Computed values

Formula	Space group	Case	Theory	Remark	Formation energy [eV atom⁻¹]	experimental value
orthorhombic Ag5Sn	Cmmm, no. 65	-	SevenNet-l3i5 (machine-learned potential)	-	0.0	-
CdSnSe	Cmme	-	PBEsol+D3(BJ)	doubtful: it includes the strain energy of another functional's geometry	-0.2	-
scheelite-type ZrSiO4	-	-	r2SCAN	-	-3.4	ZrSiO4 (zircon, I41/amd): formation enthalpy = -2031.5 kJ/mol (298 K)
InGaBiAs	Pmm2	3 + 3 superlattice	PBEsol	-	0.0	-
monoclinic CuRu4	C2/m, no. 12	-	OFR2	doubtful: it includes the strain energy of another functional's geometry	0.2	-
YLuAg2Te4	P-3m1	1 + 1 superlattice	SCAN	doubtful: it includes the strain energy of another functional's geometry	-1.0	-
rhombohedral MoO2	R3m, no. 160	-	r2SCAN+rVV10	-	-2.1	MoO2 (P21/c): formation enthalpy = -588.7 kJ/mol, or -2.034 eV/atom (298 K)
hexagonal WO3	P6_3, no. 173	-	RPA@r2SCAN	-	-2.1	WO3 (P21/c): formation enthalpy = -842.9 kJ/mol
YLuGe2	Pmma	1 + 1 superlattice	r2SCAN	-	-0.9	-
TlAgS	P4/nmm	-	PBEsol	-	-0.2	TlAgS (phase not stated): formation enthalpy = -73.3 kJ/mol (298 K, EMF)
Fe2CoAl2Ga2	Cmm2	2 + 2 superlattice	PBEsol	-	-0.3	-
cubic YCd3	Fm-3m, no. 225	-	PBEsol	-	-0.3	-
α-PtO2	P-3m1, no. 164	-	RPA@r2SCAN	-	-0.5	PtO2 (phase not stated): formation enthalpy = -133.3 kJ/mol, or -0.4605 eV/atom
full-Heusler Fe2TiGe	-	-	HSE06	-	-0.1	-
orthorhombic HgSnSe	Cmme, no. 67	-	HSE06	doubtful: it includes the strain energy of another functional's geometry	-0.3	-
HgAsP	Pmma	1 + 1 superlattice	PET-MAD-S 1.6 (machine-learned potential)	doubtful: it relaxed to a cell whose proportions differ from the given one's by over 8%	0.0	-
Pt2Ag5Au5	Pmma	2 + 2 superlattice	PET-MAD-S 1.6 (machine-learned potential)	-	0.0	-
orthorhombic VPdAu	Pmmm, no. 47	1 + 1 superlattice	PBEsol	-	-0.2	-
cubic CsKNb2N4	F-43m, no. 216	-	r2SCAN	doubtful: two programs disagree under PBEsol	-1.0	-
hexagonal VPt2Ga	P6_3/mmc, no. 194	-	RPA@r2SCAN	doubtful: it includes the strain energy of another functional's geometry	-0.5	-
tetragonal BaLaLuO2	P4/mmm, no. 123	1 + 1 superlattice	SOGGA	-	-2.2	-
Cr3Mo3Si2	R32	1 + 1 superlattice	mBEEF	-	-0.1	-
TaNbWAl	P4mm	3 + 3 superlattice	PBEsol	-	-0.1	-
BaSrCa2Ag2	Amm2	1 + 1 superlattice	PBEsol	-	-0.1	-